{"compound": "tetragonal TiNbO4", "space_group": "I-4m2, No. 119", "system": "under uniaxial strain of +0.8% in the [110] direction", "method": "TPSS", "mean density of states in a window of roughly ±0.2 eV centred on E_F [states/eV per atom]": 0.519, "spin polarization P close to the Fermi level [%]": 73.23, "maximum spin magnetic moment on a single atom [μ_B]": 0.471}
{"compound": "L10 PdFe", "space_group": "P4/mmm, No. 123", "method": "DFT (PBE)", "mean density of states in a window of roughly ±0.2 eV centred on E_F [states/eV per atom]": 0.619, "mean magnitude of the group velocity on the Fermi surface [10⁵ m/s]": 4.997, "spin polarization P close to the Fermi level [%]": -57.75, "maximum spin magnetic moment on a single atom [μ_B]": 2.865, "experiment": "ordered moment = 3.01 μB (for Fe, extrapolated from room temperature to 0 K, by neutron diffraction)"}
{"compound": "cubic NaAs2", "space_group": "Fd-3m, No. 227", "method": "PBEsol+D3(BJ)", "remark": "doubtful", "mean density of states in a window of roughly ±0.2 eV centred on E_F [states/eV per atom]": 0.263}
{"compound": "Ag5CuSn2", "space_group": "Pm", "system": "+0.8% biaxial strain in the (001) plane", "method": "DFT (PBE)", "mean density of states in a window of roughly ±0.2 eV centred on E_F [states/eV per atom]": 0.282}
{"compound": "In2HfZrSi2", "space_group": "P-3m1", "method": "DFT (PBEsol)", "mean density of states in a window of roughly ±0.2 eV centred on E_F [states/eV per atom]": 0.751}
{"compound": "face-centered cubic platinum", "method": "SCAN", "mean density of states in a window of roughly ±0.2 eV centred on E_F [states/eV per atom]": 1.628, "mean magnitude of the group velocity on the Fermi surface [10⁵ m/s]": 4.743, "Voigt–Reuss–Hill shear modulus [GPa]": 37.72, "Young's modulus E in the Hill approximation [GPa]": 108.5, "elastic stiffness constant C11 [GPa]": 346.8, "elastic stiffness constant C12 [GPa]": 268.8, "experiment": "shear modulus = 64 GPa (approximate, sample dependent), Young's modulus = 168 GPa (293 K), C11 = 347 GPa (cubic, single crystal, 298 K), C12 = 251 GPa (fcc)"}
{"compound": "orthorhombic Au2SiP2", "space_group": "Cmcm, No. 63", "system": "at p = 4.5 GPa", "method": "DFT (PBE)", "mean density of states in a window of roughly ±0.2 eV centred on E_F [states/eV per atom]": 0.332}
{"compound": "rhombohedral SiSn", "space_group": "R3m, No. 160", "system": "+1.8% shear, axes [1-100] and [11-20]", "method": "AM05", "mean density of states in a window of roughly ±0.2 eV centred on E_F [states/eV per atom]": 0.098}
{"compound": "monoclinic Pt4GeSi3", "space_group": "Pm, No. 6", "system": "under uniaxial strain of +1% in the [100] direction", "method": "DFT (PBEsol)", "mean density of states in a window of roughly ±0.2 eV centred on E_F [states/eV per atom]": 0.236, "E_strain [meV per atom]": 0.817, "uniaxial stress (tension positive) [GPa]": 1.693}
{"compound": "trigonal ZrHf2C3", "space_group": "P-3m1, No. 164", "method": "DFT (LDA)", "mean density of states in a window of roughly ±0.2 eV centred on E_F [states/eV per atom]": 0.144}
{"compound": "monoclinic GeSi3C6", "space_group": "Cm, No. 8", "system": "(010) in-plane biaxial strain of +2.4%", "method": "PBE+D3", "mean density of states in a window of roughly ±0.2 eV centred on E_F [states/eV per atom]": 0.159}
{"compound": "Ti", "space_group": "Fm-3m", "system": "+1.6% uniaxial strain along [110]", "method": "DFT (PBE)", "mean density of states in a window of roughly ±0.2 eV centred on E_F [states/eV per atom]": 1.748, "mean magnitude of the group velocity on the Fermi surface [10⁵ m/s]": 3.338, "E_strain [meV per atom]": 1.259, "uniaxial stress (tension positive) [GPa]": 1.721}
{"compound": "hexagonal TiZrN2", "space_group": "P-6m2, No. 187", "method": "r2SCAN+SOC", "mean density of states in a window of roughly ±0.2 eV centred on E_F [states/eV per atom]": 0.279}
{"compound": "Li2AuAgCd4", "space_group": "R3m", "method": "RPBE", "mean density of states in a window of roughly ±0.2 eV centred on E_F [states/eV per atom]": 0.291}
{"compound": "Ta2TiVC4", "space_group": "C2/m", "system": "-1.2% uniaxial strain along [010]", "method": "DFT (PBE)", "mean density of states in a window of roughly ±0.2 eV centred on E_F [states/eV per atom]": 0.418, "E_strain [meV per atom]": 2.325, "uniaxial stress (tension positive) [GPa]": -6.125}
{"compound": "tetragonal Co2HfSi2", "space_group": "I4/mmm, No. 139", "system": "under uniaxial strain of +2.4% in the [001] direction", "method": "DFT (r2SCAN)", "mean density of states in a window of roughly ±0.2 eV centred on E_F [states/eV per atom]": 0.401}
{"compound": "hexagonal TiPdGe", "space_group": "P-62m, No. 189", "system": "under uniaxial strain of -2% in the [11-20] direction", "method": "AM05", "mean density of states in a window of roughly ±0.2 eV centred on E_F [states/eV per atom]": 0.505}
{"compound": "cubic RuCo2Al", "space_group": "Fm-3m, No. 225", "method": "DFT (r2SCAN)", "mean density of states in a window of roughly ±0.2 eV centred on E_F [states/eV per atom]": 0.294, "mean magnitude of the group velocity on the Fermi surface [10⁵ m/s]": 6.829, "spin polarization P close to the Fermi level [%]": 23.25, "maximum spin magnetic moment on a single atom [μ_B]": 1.699}
{"compound": "hexagonal TiMoSe2S2", "space_group": "P-6m2, No. 187", "method": "DFT (LDA)", "mean density of states in a window of roughly ±0.2 eV centred on E_F [states/eV per atom]": 0.238}
{"compound": "rhombohedral Y2FeAl3", "space_group": "R-3m, No. 166", "method": "DFT (LDA)", "mean density of states in a window of roughly ±0.2 eV centred on E_F [states/eV per atom]": 0.894, "spin polarization P close to the Fermi level [%]": -25.79, "maximum spin magnetic moment on a single atom [μ_B]": 1.913}
{"compound": "orthorhombic WVC2", "space_group": "Pmm2, No. 25", "system": "+3.6% shear, axes [001] and [100]", "method": "SCAN", "mean density of states in a window of roughly ±0.2 eV centred on E_F [states/eV per atom]": 0.726, "mean magnitude of the group velocity on the Fermi surface [10⁵ m/s]": 2.959}
{"compound": "CaBAs", "space_group": "C2/m", "method": "DFT (r2SCAN)", "mean density of states in a window of roughly ±0.2 eV centred on E_F [states/eV per atom]": 0.706}
{"compound": "NbMoN2", "space_group": "P-3m1", "method": "DFT (PBEsol)", "mean density of states in a window of roughly ±0.2 eV centred on E_F [states/eV per atom]": 0.401, "mean magnitude of the group velocity on the Fermi surface [10⁵ m/s]": 5.993}
{"compound": "hexagonal yttrium disilicide (YSi2)", "space_group": "P6/mmm, No. 191", "method": "DFT (PBEsol)", "mean density of states in a window of roughly ±0.2 eV centred on E_F [states/eV per atom]": 0.579, "mean magnitude of the group velocity on the Fermi surface [10⁵ m/s]": 6.998}
{"compound": "tetragonal V3PdCu3Mg", "space_group": "P4mm, No. 99", "system": "(001) in-plane biaxial strain of -1.2%", "method": "DFT (PBEsol)", "remark": "doubtful: the average over energy may be far from the value at the Fermi level itself, and can even change the other way", "mean density of states in a window of roughly ±0.2 eV centred on E_F [states/eV per atom]": 0.614}
{"compound": "monoclinic Sn2Te2SeS", "space_group": "Pm, No. 6", "method": "PW91", "mean density of states in a window of roughly ±0.2 eV centred on E_F [states/eV per atom]": 0.366}
{"compound": "Pd2NiSi6", "space_group": "P-3m1", "system": "on the lattice of Co2NiSi6", "method": "DFT (LDA)", "mean density of states in a window of roughly ±0.2 eV centred on E_F [states/eV per atom]": 0.266}
{"compound": "HfOs", "space_group": "Pm-3m", "system": "-1% biaxial strain in the (111) plane", "method": "DFT (PBE)", "mean density of states in a window of roughly ±0.2 eV centred on E_F [states/eV per atom]": 0.143, "E_strain [meV per atom]": 4.260, "average in-plane stress (tensile positive) [GPa]": -3.986}
{"compound": "tetragonal SrMnPb2", "space_group": "I4/mmm, No. 139", "method": "DFT (LDA)", "remark": "not the ground state", "mean density of states in a window of roughly ±0.2 eV centred on E_F [states/eV per atom]": 0.845, "spin polarization P close to the Fermi level [%]": -19.26, "maximum spin magnetic moment on a single atom [μ_B]": 3.513}
{"compound": "CaCuP", "space_group": "P63/mmc", "system": "+0.5% biaxial strain in the (0001) plane", "method": "optB88-vdW", "mean density of states in a window of roughly ±0.2 eV centred on E_F [states/eV per atom]": 0.131}
{"compound": "cubic BaLaFe2O6", "space_group": "Fm-3m, No. 225", "system": "FM state", "method": "DFT (LDA)", "mean density of states in a window of roughly ±0.2 eV centred on E_F [states/eV per atom]": 0.353, "spin polarization P close to the Fermi level [%]": -49.40, "maximum spin magnetic moment on a single atom [μ_B]": 2.587}
{"compound": "cubic copper (Cu)", "space_group": "Fm-3m, No. 225", "method": "DFT (PBEsol)", "mean density of states in a window of roughly ±0.2 eV centred on E_F [states/eV per atom]": 0.296, "mean magnitude of the group velocity on the Fermi surface [10⁵ m/s]": 10.98, "melting temperature T_m [K]": 1398, "experiment": "melting point = 1356 K (secondary reference point)"}